[r²SCAN] orthorhombic Co2RhS4 (space group Imma): theoretical band-gap energy = 0.4 eV
[HSE] triclinic Y3AuO6 (space group P-1): theoretical band-gap energy = 3.6 eV
[HSE06+D3] hexagonal scandium triiodide (space group P63/mmc): theoretical band-gap energy = 2.0 eV
[r2SCAN+rVV10] trigonal Cu3SbI6 (space group P31m): theoretical band-gap energy = 1.3 eV
[HSE] trigonal Cs2PtC2 (space group P-3m1): theoretical band-gap energy = 1.9 eV
[HSE] trigonal BeGaAsTe (space group P3m1): theoretical band-gap energy = 1.5 eV
[HSE] Rb2HfF6 (space group Fm-3m): theoretical band-gap energy = 9.3 eV
[r2SCAN+rVV10] tetragonal Cs2ZnMn2S4 (space group P42/nnm): theoretical band-gap energy = 2.5 eV
[HSE] monoclinic Y3O3ICl2 (space group C2/m): theoretical band-gap energy = 5.6 eV
[r²SCAN] MgSO3·5H2O (space group P1): theoretical band-gap energy = 5.1 eV
[r2SCAN+U] monoclinic CrSbF8 (space group C2/m): theoretical band-gap energy = 3.5 eV
[HSE] monoclinic Li2ZnO2 (space group Cm): theoretical band-gap energy = 3.8 eV
[r²SCAN] rhombohedral Cs2MgSn3Ge (space group R3m): theoretical band-gap energy = 0.8 eV
[GW (G0W0@r2SCAN)] hexagonal cesium magnesium trichloride (space group P63/mmc): theoretical band-gap energy = 8.6 eV [expt.: band gap 8.5 eV]
[HSE] CaMg3CdTe5 (space group R3m): theoretical band-gap energy = 2.4 eV
[r²SCAN] CoIr2Pd2 (space group R-3m): theoretical band-gap energy = 0.0 eV
[HSE] rhombohedral Li2Mg(CO3)2 (space group R-3): theoretical band-gap energy = 6.6 eV
[HSE] orthorhombic Rb3LaSb2 (space group Ibam): theoretical band-gap energy = 1.5 eV
[GGA-PBE] tetragonal CeRh2Ga2 (space group P4/nmm): theoretical band-gap energy = 0.0 eV
[r2SCAN+U+rVV10] infinite-layer SrFeO2: theoretical band-gap energy = 1.1 eV
[HSE06 with spin-orbit coupling] tetragonal K2PdI6 (space group I4/mmm): theoretical band-gap energy = 0.4 eV
[HSE] orthorhombic Hf2TiN4 (space group Imma): theoretical band-gap energy = 1.5 eV
[HSE] trigonal NaCoS2 (space group P-3m1): theoretical band-gap energy = 2.0 eV
[HSE] BaPbSiO3(SeO3) (space group Cm): theoretical band-gap energy = 4.5 eV